First-principles data

Calculations on SSeZn₂ (R3m, rhombohedral) with r2SCAN meta-GGA yield an a of 3.905 Å, a lattice constant c of 38.40 Å, a ρ of 4.751 g/cm^3 and a mean nearest-neighbor separation of 2.364 Å.
Calculations on Ga₂InN₁₂Sc₈Y (C2/m, monoclinic) with r2SCAN meta-GGA yield an a of 9.031 Å, a b-axis lattice constant of 9.025 Å, a lattice constant c of 7.145 Å, a ρ of 5.235 g/cm^3, a mean nearest-neighbor separation of 2.212 Å and a β angle of the conventional unit cell of 108.4 degrees.
With DFT (PBEsol), we obtain for TlGaTi2S6 (Pmm2) (+1.6% biaxial strain in the (001) plane) an a of 4.860 Å.
Measurements on AuMg (Pm-3m) find a = 3.259 Å (CsCl type). Calculations on B2 AuMg with DFT (PBEsol) yield an a of 3.257 Å, a ρ of 10.64 g/cm^3, a mean nearest-neighbor separation of 2.820 Å, a distance from magnesium to the closest atom in its first coordination shell of 2.820 Å and a first-shell Mg bond distance (max.) of 2.820 Å.
Calculations on C₃Ge₂Si₃Sn₂ (R3m, rhombohedral) with DFT-LDA yield an a of 3.224 Å, a lattice constant c of 52.26 Å, a ρ of 5.325 g/cm^3 and a mean nearest-neighbor separation of 2.127 Å.
With r2SCAN meta-GGA, we obtain for La2ScFeO6 (R-3) (at 20 GPa) an a of 5.449 Å, a lattice constant c of 12.93 Å, a ρ of 7.111 g/cm^3, a mean nearest-neighbor separation of 1.986 Å, a distance from lanthanum to the closest atom in its first coordination shell of 2.386 Å and a first-shell La bond distance (max.) of 2.723 Å.
With r2SCAN meta-GGA, we obtain for IKMgNiO₆ (P312, trigonal) (+2.4% (0001) biaxial strain) an a of 5.308 Å, a lattice constant c of 6.428 Å, a ρ of 3.652 g/cm^3, a mean nearest-neighbor separation of 2.043 Å, a distance from oxygen to the closest atom in its first coordination shell of 1.905 Å and a first-shell O bond distance (max.) of 2.113 Å.
With PBE+D3(BJ), we obtain for TaWS2Se2 (P-6m2) an a of 3.290 Å, a lattice constant c of 12.32 Å, a ρ of 8.439 g/cm^3 and a mean nearest-neighbor separation of 2.500 Å.
With r2SCAN meta-GGA, we obtain for ZrTaWN3 (P3m1) (at 10 GPa) an a of 3.108 Å, a lattice constant c of 7.608 Å, a ρ of 13.00 g/cm^3, a mean nearest-neighbor separation of 2.170 Å, a distance from tungsten to the closest atom in its first coordination shell of 2.138 Å and a first-shell W bond distance (max.) of 2.205 Å.
With DFT (PBEsol), we obtain for Al2Ga2P3As (Pm) (+1.6% uniaxial strain along [100]) an a of 6.497 Å, a b-axis lattice constant of 3.874 Å, a lattice constant c of 6.704 Å, a ρ of 3.555 g/cm^3, a mean nearest-neighbor separation of 2.375 Å and a distance from gallium to the closest atom in its first coordination shell of 2.369 Å.
When unstrained GaSe (hexagonal, P63/mmc) is measured, the density is 5.03 g/cm³. When unstrained GaSe (γ, R3m) is measured, a = 3.755, c = 23.92 Å. With r²SCAN+D3(BJ), we obtain for gamma-gallium monoselenide (-1.2% (0001) biaxial strain) an a of 3.709 Å, a lattice constant c of 24.24 Å, a ρ of 5.129 g/cm^3, a mean nearest-neighbor separation of 2.436 Å, a distance from gallium to the closest atom in its first coordination shell of 2.428 Å and a first-shell Ga bond distance (max.) of 2.444 Å.
Calculations on C₄Co₄Sm (P4₂/nmc, tetragonal) with DFT (PBE) yield an a of 4.862 Å and a lattice constant c of 7.132 Å.
With DFT (PBEsol), we obtain for KW2O4 (Fd-3m) (at 3 GPa) an a of 9.137 Å, a ρ of 8.197 g/cm^3, a mean nearest-neighbor separation of 2.114 Å and a mean K-site bond distance (CN = 4) of 2.411 Å.
With PBE+U, we obtain for Mn₂O₁₀SbSr₅ (I4/mmm, tetragonal) an a of 5.448 Å and a lattice constant c of 17.60 Å.
With r2SCAN meta-GGA, we obtain for CoNiAl2 (P21) (at 6 GPa) an a of 4.516 Å, a b-axis lattice constant of 4.511 Å, a lattice constant c of 4.523 Å, a ρ of 6.184 g/cm^3, a mean nearest-neighbor separation of 2.352 Å and a distance from aluminum to the closest atom in its first coordination shell of 2.336 Å.
With DFT (PBEsol), we obtain for CoIrRuW (Pmmm, orthorhombic) (uniaxial strain ε = -0.75% along [100]) an a of 3.683 Å, a b-axis lattice constant of 3.745 Å, a lattice constant c of 3.826 Å, a ρ of 16.87 g/cm^3, a mean nearest-neighbor separation of 2.626 Å and a distance from iridium to the closest atom in its first coordination shell of 2.626 Å.
With DFT (PBE), we obtain for HfZr3O8 (P1) (-4.5% biaxial strain in the (001) plane) an a of 4.947 Å, a b-axis lattice constant of 4.995 Å, a lattice constant c of 5.572 Å, a ρ of 7.061 g/cm^3, a mean nearest-neighbor separation of 2.030 Å and a distance from zirconium to the closest atom in its first coordination shell of 1.995 Å.
With r2SCAN meta-GGA, we obtain for C₂NbTa₃ (P2/m, monoclinic) an a of 5.400 Å, a b-axis lattice constant of 3.120 Å, a lattice constant c of 9.902 Å, a ρ of 13.13 g/cm^3, a mean nearest-neighbor separation of 2.192 Å and a β angle of the conventional unit cell of 90.04 degrees.
Calculations on O₈Si₃Sn (Immm, orthorhombic) (-1.5% (010) biaxial strain) with DFT (PBEsol) yield an a of 5.571 Å, a b-axis lattice constant of 6.100 Å, a lattice constant c of 6.158 Å, a ρ of 5.252 g/cm^3, a mean nearest-neighbor separation of 1.788 Å and a distance from silicon to the closest atom in its first coordination shell of 1.758 Å.
With DFT (PBEsol), we obtain for N₂TiZr₃ (Pm, monoclinic) an a of 5.278 Å, a b-axis lattice constant of 3.212 Å, a lattice constant c of 10.48 Å, a ρ of 6.532 g/cm^3, a mean nearest-neighbor separation of 2.176 Å and a β angle of the conventional unit cell of 90.08 degrees.
With DFT (PBE), we obtain for CrMo₂N₆W₃ (C2/m, monoclinic) (-1.2% (001) biaxial strain) an a of 12.17 Å, a b-axis lattice constant of 2.829 Å, a lattice constant c of 7.527 Å, a ρ of 12.39 g/cm^3, a mean nearest-neighbor separation of 2.124 Å and a distance from nitrogen to the closest atom in its first coordination shell of 2.085 Å.
With DFT (PBEsol), we obtain for MoO₁₂W₃ (P4, tetragonal) (-1.5% (001) biaxial strain) an a of 5.161 Å, a lattice constant c of 7.923 Å, a ρ of 6.604 g/cm^3, a mean nearest-neighbor separation of 1.822 Å, a distance from tungsten to the closest atom in its first coordination shell of 1.750 Å and a first-shell W bond distance (max.) of 1.899 Å.
Calculations on Ir₁₁Ni (P6̄m2, hexagonal) (uniaxial strain ε = +1.2% along [11̄00]) with DFT (PBE) yield an a of 2.759 Å, a lattice constant c of 26.38 Å, a ρ of 20.90 g/cm^3, a mean nearest-neighbor separation of 2.693 Å, a distance from iridium to the closest atom in its first coordination shell of 2.594 Å and a first-shell Ir bond distance (max.) of 2.759 Å.
Calculations on AgIr₈La₃ (R3m, rhombohedral) (+1.5% (0001) biaxial strain) with DFT (PBEsol) yield an a of 5.439 Å, a lattice constant c of 26.06 Å, a ρ of 15.39 g/cm^3, a mean nearest-neighbor separation of 2.777 Å, a distance from lanthanum to the closest atom in its first coordination shell of 3.087 Å and a first-shell La bond distance (max.) of 3.670 Å.
In the lab, unstrained Li3N (hexagonal alpha-Li3N, P6/mmm) shows a = 3.652, c = 3.87 Å (X-ray diffraction). In the lab, unstrained Li3N (hexagonal, P6/mmm) shows a density of 1.27 g/cm³ (298 K). Calculations on alpha-trilithium nitride (uniaxial strain ε = +1% along [0001]) with DFT (PBEsol) yield an a of 3.608 Å, a lattice constant c of 3.888 Å, a ρ of 1.320 g/cm^3, a mean nearest-neighbor separation of 2.013 Å, a distance from nitrogen to the closest atom in its first coordination shell of 1.944 Å and a first-shell N bond distance (max.) of 2.083 Å.
With DFT (PBEsol), we obtain for scandium orthotantalate (ScTaO₄) (Cmc2₁, orthorhombic) (at a pressure of 6 GPa) an a of 3.708 Å, a b-axis lattice constant of 15.12 Å, a lattice constant c of 5.112 Å, a ρ of 6.719 g/cm^3, a mean nearest-neighbor separation of 1.937 Å and a distance from oxygen to the closest atom in its first coordination shell of 1.840 Å.
Experiment gives unstrained Cu3AsSe4 (I-42m) a density of 5.61 g/cm³. Experiment gives unstrained Cu3AsSe4 (tetragonal, sphalerite-like, I-42m) a = 5.57, c = 10.957 Å. Calculations on Cu3AsSe4 (I-42m) (-0.75% uniaxial strain along [001]) with DFT (PBEsol) yield an a of 5.556 Å, a lattice constant c of 10.90 Å, a ρ of 5.741 g/cm^3, a mean nearest-neighbor separation of 2.375 Å, a distance from selenium to the closest atom in its first coordination shell of 2.358 Å and a first-shell Se bond distance (max.) of 2.470 Å.
Calculations on Ag₃Cu₂NiSn₂ (Amm2, orthorhombic) (-1.5% (010) biaxial strain) with DFT (PBEsol) yield an a of 4.381 Å, a b-axis lattice constant of 5.778 Å, a lattice constant c of 9.950 Å, a ρ of 9.847 g/cm^3, a mean nearest-neighbor separation of 2.686 Å and a distance from copper to the closest atom in its first coordination shell of 2.620 Å.
With DFT (PBE), we obtain for N₂NbTa (P6̄m2, hexagonal) (uniaxial strain ε = +1.2% along [11̄00]) an a of 2.980 Å, a lattice constant c of 5.775 Å, a ρ of 11.38 g/cm^3, a mean nearest-neighbor separation of 2.234 Å, a distance from nitrogen to the closest atom in its first coordination shell of 2.232 Å and a first-shell N bond distance (max.) of 2.254 Å.
Experiment gives WO3 (P21/c) a = 7.297, b = 7.528, c = 7.68 Å (monoclinic, powder, P21/n setting, XRD Rietveld refinement, on the paper's own axes) and a density of 7.16 g/cm³. With r2SCAN meta-GGA, we obtain for γ-tungstic oxide an a of 7.556 Å, a b-axis lattice constant of 7.388 Å, a lattice constant c of 7.741 Å, a ρ of 7.128 g/cm^3, a mean nearest-neighbor separation of 1.802 Å and a β angle of the conventional unit cell of 91.13 degrees.
With DFT (PBEsol), we obtain for CoMn₂Pd (P4/mmm, tetragonal) (uniaxial strain ε = -1% along [001]) an a of 2.935 Å, a lattice constant c of 5.943 Å, a ρ of 8.930 g/cm^3, a mean nearest-neighbor separation of 2.518 Å, a distance from cobalt to the closest atom in its first coordination shell of 2.481 Å and a first-shell Co bond distance (max.) of 2.481 Å.
With DFT-LDA, we obtain for GeN₄Si₂ (Pm, monoclinic) (uniaxial strain ε = -1% along [010]) an a of 7.744 Å, a b-axis lattice constant of 2.927 Å, a lattice constant c of 7.759 Å, a ρ of 4.020 g/cm^3, a mean nearest-neighbor separation of 1.746 Å and a distance from silicon to the closest atom in its first coordination shell of 1.714 Å.